formula; space group; theory; result; experiment
V3ReB4; Pmm2, no. 25; DFT (PBE); average volume per atom 9 Å3/atom; -
ordered Hf0.75Ti0.25O2; I-42m, no. 121; r2SCANh; ΔE_f -3.7 eV per atom; -
Cs2BeMn2Se4; P4_2/nnm, no. 134; r2SCAN+rVV10; "max. AM spin splitting 0.47 eV; average altermagnetic spin splitting 0.082 eV; altermagnetic (AM) stabilisation energy ΔE = min(E_non-AM) − min(E_AM) 0.0 meV per magnetic atom"; -
sodium hexafluorophosphate (NaPF6); P6_3/m, no. 176; DFT (r2SCAN); "rigidity modulus 10 GPa; Young's modulus (Y) 24 GPa"; -
NaCuS; P6_3/mmc, no. 194; hybrid DFT (HSE06); theoretical energy band gap 1.6 eV; -
NeLaOBr; P4/nmm, no. 129; r2SCAN+rVV10; average volume per atom 23 Å3/atom; -
FeBe4Al; F-43m, no. 216; DFT (PBE); B_0 152 GPa; -
Ac2MgS4; Ama2; DFT (r2SCAN); ΔE_f -2.2 eV per atom; -
CoPt; I4_1/amd, no. 141; DFT (PBE); ΔE_f -0.1 eV per atom; CoPt (P4/mmm): formation enthalpy -25 kJ/mol (thermochemical compilation)
V2BeB3; P6_3/mmc, no. 194; DFT (r2SCAN); B_0 263 GPa; -
NaAg4Pb2O6; P31m, no. 157; DFT (r2SCAN); net magnetization 0.0 μB per atom; -
Ba2GdUO6; Fm-3m, no. 225; DFT (r2SCAN); "calculated density 7.45 g cm⁻³; energy above the convex hull of competing phases 34 meV per atom; crystal binding energy relative to isolated atoms 6.56 eV per atom"; -
CaSiP2; Fdd2; r2SCAN+rVV10; ΔE_f -0.8 eV per atom; -
Y3HgN; Pm-3m, no. 221; DFT (r2SCAN); "rigidity modulus 71 GPa; Young's modulus (Y) 171 GPa"; -
CeZn3Al6; P-6m2, no. 187; DFT (r2SCAN); average volume per atom 18 Å3/atom; -
rubidium tribromoplumbate (RbPbBr3); Pnma, no. 62; DFT (r2SCAN); "calculated density 4.90 g cm⁻³; energy above the convex hull of competing phases -5 meV per atom; crystal binding energy relative to isolated atoms 2.98 eV per atom"; -